## GaNbO$_4$ (I$\bar{4}$m2, no. 119)
MACE-MPA-0 (machine-learned potential) results
volume: 12.7 Å³/atom
observed: GaNbO4 (C2): volume 12.59 Å³/atom (diffraction)

## ordered Sn$_{0.125}$Si$_{0.875}$ (P$\bar{4}$3m, no. 215)
GGA-PBE results
volume: 22.1 Å³/atom

## Na3BaSr2P3 (Amm2)
r2SCAN+SOC results
volume: 26.4 Å³/atom

## HfZrSiGeO8 (I-4)
GGA-PBE results
volume: 10.4 Å³/atom